Computed values

The (100) facet of SnPbSe$_2$ (P4/nmm, no. 129) (film 4.3 angstroms in thickness) was studied in LDA (remark: doubtful: it includes the strain energy of another functional's geometry), where its surface energy γ equals 0.32 J m-2.
Within PET-MAD-S 1.6+D3(BJ) (machine-learned potential), ZrGeTe$_4$ (Cmc2$_1$, no. 36) is found to have a volume per atom of 29.6 Å³/atom. Experimentally, it has a volume of 29.04 Å³/atom (150 K, diffraction).